Simulation summary

compound, space group, case, functional, remark, result, expt.
neodymium hexaboride, Pm-3m, -, "RPA on RPBE's orbitals, for r2SCAN's lowest face", -, RPA surface energy 1.74 J/m2, -
lead telluride (PbTe3), P21/m, -, optB86b-vdW, -, formation energy per atom -0.09 eV per atom, -
ordered Hf0.25Ti0.75N, Cmmm, -, r2SCAN, -, formation energy per atom -1.91 eV per atom, -
intermetallic Ti2Ga, P63/mmc, (11-20) surface, r2SCAN, -, E_ad of H using r²SCAN -1.30 eV; E_ad of S using r²SCAN -3.39 eV; E_ads(H) − E_ads(S) (r2SCAN) 2.09 eV, -
Bi12GeO20, I23, interstitial Zn, "r2SCAN, against HSE06's band edges", -, "donor depth below E_c 1.07 eV; deepest defect energy level (above the VBM or below the CBM, whichever is closer) 1.07 eV", -
barium lutetium copper sulfide (BaLuCuS3), Cmcm, (130) surface, r2SCAN, -, surface energy σ 0.51 J/m2, -
intermetallic Y3HfRh4, P4/mmm, -, r2SCAN, -, minimum anti-site pair energy 0.05 eV, -
η-Ti4Cu2O, -, -, r2SCAN, -, compression modulus 166 GPa, -
Al32Sb16P15N, I-4, -, HSEsol, -, formation energy per atom -0.45 eV per atom, -
zinc carbodiimide, I-42d, -, DD-RSH-CAM with spin-orbit coupling, -, calculated band gap 6.27 eV, band gap 4.32 eV (indirect gap)
yttrium gallium oxide (Y3GaO), Cmcm, (010) surface, RPBE, "on (010), next to Y", dissociative adsorption barrier of gas-phase H2 (RPBE) 0.04 eV; RPBE transition-state energy for H2 dissociation 0.04 eV; dissociative chemisorption energy of H2 with fragments on neighbouring sites at the RPBE level -1.59 eV, -
barium copper oxide (BaCu3O4), Cmmm, -, r2SCAN+U, -, compression modulus 88 GPa, -